Calculations on CaZrO3 (calcium zirconium trioxide) in P3m1 (+2% biaxial strain parallel to (0001)) with SevenNet-l3i5+D3(BJ) (machine-learned potential) yield a lowest optical phonon at the zone centre (negative if imaginary) of 158.9 cm⁻¹. With DFT-PBEsol, we obtain for In3 Mg1 in Cmmm a volume of 24.0 Å³ per atom. With PET-OMat-S (machine-learned potential), we obtain for As1 In6 Sb5 in P3m1 (+2% biaxial strain parallel to (0001)) a volume of 36.4 Å³ per atom. With PET-OMat-S (machine-learned potential), we obtain for chalcopyrite LiInTe2 in I-42d an elastic constant C44 of 12.57 GPa, a Poisson's ratio (Hill average) of 0.327, a longitudinal speed of sound in a polycrystal of 2.742 km/s, a transverse speed of sound in a polycrystal of 1.389 km/s and an elastic Debye temperature of 142.9 K. With rev-vdW-DF2, we obtain for Mo3 S6 Te2 V1 in Pm a density of states within about 0.4 eV of the Fermi level of 0.399 states/eV per atom. Calculations on a freestanding sheet of Pb1 Sb2 Te4 with DFT-PBEsol yield an ionization potential of 5.06 eV. Calculations on cadmium gallium oxide spinel with r2SCAN+D4 yield a mean electron effective mass of 0.21 electron masses. Calculations on O8 Si3 Zr1 in P-4m2 (pressurized to 12 GPa) with PBE0@PBE yield a calculated smallest direct gap of 6.271 eV. With PET-MAD-S 1.6 (machine-learned potential), we obtain for Al1 Ga1 In1 P3 in P3m1 a formation energy of -0.51 eV per atom. With DFT (LDA), we obtain for ordered Sn0.25Si0.25Ge0.5O2 in P2/m ([001], [010] shear strain component = +2.25%) a hole mass (harmonic mean over directions) of 1.431 m_e, an energy relative to the unstrained cell of 2.235 meV/atom and a shear stress of 3.407 GPa. With DFT-PBEsol, we obtain for ZrO2 in P42/nmc (-1.6% uniaxial strain along [100]) a lowest optical phonon at the zone centre (negative if imaginary) of 90.09 cm⁻¹, a mean electronic relative permittivity of 5.590 and a long-wavelength refractive index (mean over directions) of 2.364. Experimentally, ZrO2 (tetragonal, P42/nmc) has a refractive index of 2.05 (film, visible region, approximate). Experimentally, unstrained ZrO2 (tetragonal, P42/nmc) has an electronic permittivity of 4.9 (orientation average). Calculations on Nb1 Si4 Ti2 Zr1 in Pmm2 (pressurized to 5 GPa) with DFT-PBEsol yield a longest distance from Nb to its first shell of neighbours of 2.856 Å and a change in volume of -3.377 %. Calculations on Bi1 K1 O2 in R-3m (pressurized to 15 GPa) with GLLB-SC yield a calculated smallest direct gap of 3.276 eV. With PBE+D4, we obtain for ordered Mg0.5Zn0.5Se in Cm a formation energy of -0.92 eV per atom. Calculations on Cd1 Na2 Se2 in Ibam with DFT-PBEsol yield a mean electron effective mass of 0.17 electron masses. With DFT-PBEsol, we obtain for monoclinic WO3 in P21/c (-2.4% biaxial strain in the (100) plane) a lattice constant a of 7.702 Å, a lattice constant b of 7.318 Å, a lattice constant c of 7.511 Å, a density of 7.276 g/cm³, a mean distance to the nearest neighbour of 1.814 Å and a shortest distance from O to its first shell of neighbours of 1.788 Å. In the lab, WO3 (monoclinic, P21/c) shows a = 7.297, b = 7.528, c = 7.68 Å (powder, P21/n setting, XRD Rietveld refinement, on the paper's own axes). In the lab, unstrained WO3 (P21/c) shows a density of 7.16 g/cm³. Calculations on B2 TiRu in Pm-3m with DFT-PBEsol (remark: without LO-TO splitting) yield a highest zone-center phonon frequency of 232 cm⁻¹. With DFT-PBE, we obtain for C1 Ni2 V4 in Fd-3m a formation energy of -0.32 eV per atom. Calculations on anatase (titanium(IV) oxide) (pressurized to 3 GPa) with DFT-PBEsol yield a static dielectric constant of 45.3. In experiments on TiO2 (anatase, I41/amd) at ambient pressure, the static permittivity is 31 (298 K, at 1 MHz). With GFN1-xTB (tight binding), we obtain for ordered Sn0.125Ge0.125Si0.75 in P-42m (pressurized to 1.5 GPa) a volume of 22.9 Å³ per atom. With PBE+D3(BJ), we obtain for cubic caesium lead fluoride in Pm-3m ([111] axis strained uniaxially by -1%) an energy relative to the unstrained cell of 0.228 meV/atom and a uniaxial stress, positive in tension of -0.307 GPa. With DFT-PBE, we obtain for Cd5S3Se2 in Cm (+1.5% biaxial strain in the (001) plane) a mean electron effective mass of 0.09 electron masses. Calculations on ordered W0.5Mo0.5Si2 in C2/m with DFT-PBEsol (remark: doubtful: the average over energy may be far from the value at the Fermi level itself, and can even change the other way) yield a density of states within about 0.2 eV of the Fermi level of 0.086 states/eV per atom. With DFT-PBE, we obtain for Co2 Ge2 Ni1 in P3m1 a density of states within about 0.2 eV of the Fermi level of 0.958 states/eV per atom. Calculations on ordered Mg0.5Zn0.5Sc2O4 in F-43m with rev-vdW-DF2 yield a calculated smallest direct gap of 3.525 eV. With SevenNet-0 (machine-learned potential), we obtain for Pb6 S2 Se1 Te3 in P31m a volume of 40.5 Å³ per atom. With vdW-DF-C09, we obtain for C2 In1 Nb1 in P63mc (+2.4% biaxial strain parallel to (11-20), zero out-of-plane strain) (remark: doubtful) a hole mass (harmonic mean over directions) of 0.822 m_e. With DFT-PBEsol, we obtain for MnO2 (manganese(IV) oxide) in Pa-3 (ferromagnetic (001) planes stacked antiferromagnetically) a calculated band gap of 0.39 eV. Experimentally, MnO2 (phase not stated) has a band gap of 0.25 eV. With DFT-PBEsol, we obtain for InGaO3 in Cm a lattice constant a of 12.19 Å, a lattice constant b of 3.176 Å, a lattice constant c of 6.408 Å, a density of 6.479 g/cm³, a mean distance to the nearest neighbour of 1.952 Å and a β of the conventional cell of 106.0 °. Calculations on Ge4 Hf1 O16 Si2 Sn1 in Cm with DFT-r2SCAN yield a shortest distance from Ge to its first shell of neighbours of 1.883 Å and a longest distance from Ge to its first shell of neighbours of 1.916 Å. With HSE06@PBE, we obtain for GaN (gallium mononitride) ([1-100] axis strained uniaxially by +2.4%) a calculated band gap of 3.05 eV. Experiment gives unstrained GaN (P63mc) a band gap of 3.4 eV (bulk). With DFT-PBEsol, we obtain for ordered In0.25Ga0.25Al0.5Sb in Cm a lattice constant a of 14.61 Å, a lattice constant b of 4.415 Å, a lattice constant c of 7.647 Å, a density of 4.960 g/cm³, a mean distance to the nearest neighbour of 2.673 Å and a β of the conventional cell of 100.0 °.